crystal  space group  system  method  calculated minimum direct band gap [eV]  expt.
GaAlO₃  Cm, monoclinic  -  HSEsol  5.093  GaAlO3 (alloy, R-3c): band gap 6.45 eV (film, XPS energy-loss onset)
Cs₂SrV₄O₁₂  P4/mmm, tetragonal  at a pressure of 6 GPa  HSE06  4.224  -
Li₂TaNbO₆  R3̄, rhombohedral  -  HSE06@PBE  4.842  -
ZnSnPbBr₆  P312, trigonal  at a pressure of 8 GPa  rVV10  0.701  -
cubic perovskite AlBiO3  Pm-3m  -  LAK  2.730  -
Pb₂HfZrO₆  I4mm, tetragonal  at a pressure of 5 GPa  r²SCAN  3.054  -
Ga₅AlN₆  R3, rhombohedral  -  PBE  2.081  -
Cs₂Te  Fm3̄m, cubic  -  HSE06@PBE  3.160  Cs2Te (Pnma): band gap 3.3 eV
Pb2Sc2Se5  P-3m1  -  HSE06  1.515  -
KInF₄  I4/mcm, tetragonal  -  HSE06@PBE  5.587  -
Mg2LaTaO6  R-3  -  HSE06@PBE  6.216  -
cubic ScN  -  under biaxial strain of +3.6% in the (001) plane  LAK  1.557  unstrained ScN (rock-salt, Fm-3m): smallest direct gap 2.1 eV